Calculated properties

We ran PBEsol on MnTe (P6_3/mmc) ((0001)-plane biaxial strain: +2%) and found that its lattice parameter along the a axis is 4.050 Å, its ρ_calc is 7.007 g cm⁻³, its avg. NN distance r_NN is 2.790 Å, its minimum first-shell distance around Mn is 2.790 Å and its out-of-plane strain ε_⊥ for the (0001) orientation is -1.614 %. Experimentally, unstrained MnTe (P63/mmc) has a = 4.116, c = 6.661 Å (polycrystal, 4 K, neutron powder diffraction). Experimentally, unstrained MnTe (hexagonal, P63/mmc) has a density of 6 g/cm³ (298 K).